Simulation summary

At the v2-sregTM level, Zr4NiGa (P4/mcc) (under 6 GPa) shows an optical reflectivity at a wavelength of 589 nm of 60.80 %, a n at 589 nm of 2.543, an extinction coefficient at 589 nm of 3.660, a n at 193 nm of 1.481 and an extinction coefficient at 193 nm of 2.264.
According to WC, MgSnTe2 (P4/nmm) has an optical reflectivity at a wavelength of 589 nm of 60.26 %, an extinction coefficient at 589 nm of 3.906, a n at 193 nm of 1.230 and an extinction coefficient at 193 nm of 2.363.
At the r2SCAN meta-GGA level, Ru3GaGe2 (P6/mmm) (P6/mmm-type order, 30% pairs of dissimilar atoms) shows a cell volume per atom of 16.7 A^3/atom.
As measured, SrRuO3 (orthorhombic perovskite, Pnma) at ambient pressure has a density of 6518 kg/m³, or 6.518 g/cm³. At the r2SCAN meta-GGA level, SrRuO3 (P63mc) (at 5 GPa) shows a unit-cell parameter a of 5.425 angstrom, a unit cell dimension c of 5.010 angstrom, a mass density of 6.157 g/cm³, a mean nearest-neighbour distance of 2.097 angstrom, a minimum first-shell distance around Ru of 1.971 angstrom and a largest Ru–ligand distance in the first coordination shell of 1.991 angstrom.
According to HSE06 hybrid DFT, Pb2ZnF6 (I4/mmm) (lattice fixed to that of Ba2ZnF6) has a computed bandgap of 5.20 eV.
At the LC-ωPBE level, Cs2InSbI6 (Fm-3m) (remark: doubtful: the run may have ended in a false, metastable or unconverged electronic or spin state) shows a computed min. direct gap of 5.920 eV.
At the WC level, Ca2LaInS4 (P2/m) (-1.2% biaxial strain parallel to (001)) shows a computed bandgap of 0.00 eV.
At the PET-OMat-S (machine-learned potential) level, Pb2Sn2MgSe5 (R3m) (remark: without LO-TO splitting) shows an ω_max(Γ) of 226 cm^-1.
Experimentally, CrSe (P63/mmc) has an ordered moment of 2.9 μB (powder, for Cr, in the basal plane, neutron diffraction). According to PBEsol+SOC, chromium(II) selenide (P6_3/mmc) has a density of states N(E) averaged over approximately E_F ± 0.2 eV of 0.718 states/eV per atom, a largest local spin magnetic moment μ_spin of 3.157 Bohr magnetons and a maximum on-site orbital magnetic moment (absolute value) of 0.007 Bohr magnetons.
According to r²SCAN+rVV10, ordered Pd5Se0.5S3.5 (P1) (remark: doubtful: it includes the strain energy of another functional's geometry) has an E_f of -0.39 eV/atom.
At the r2SCAN meta-GGA level, Au8Zn2Sn (C2/m) shows a cell volume per atom of 17.6 A^3/atom.
At the r²SCAN+D3(BJ) level, C6H4F4I2N2 (P-1) (remark: doubtful) shows a m_e* of 4.62 m_e.
At the SevenNet-0 (machine-learned potential) level, Pb2Cd3Se3Te2 (R3m) shows a cell volume per atom of 36.0 A^3/atom.
According to r2SCAN meta-GGA, Sn6GeSi3 (R3m) (+3% biaxial strain in the (0001) plane) has a cell volume per atom of 30.5 A^3/atom.
According to r2SCAN meta-GGA, TiSSe (I2_12_12_1) has a mass density of 3.170 g/cm³, a mean nearest-neighbour distance of 2.314 angstrom, a unit-cell parameter a of 5.646 angstrom, a cell length b of 5.731 angstrom, a unit cell dimension c of 10.29 angstrom and an average Ti-site bond length (4 nearest neighbors) of 2.335 angstrom.
According to EAM (force field), Zr2Co3Ni (R-3m) (+1.5% biaxial strain parallel to (10-10)) has a strain energy of 4.791 meV per atom and an average in-plane normal stress (+ tensile, − compressive) of 3.648 GPa.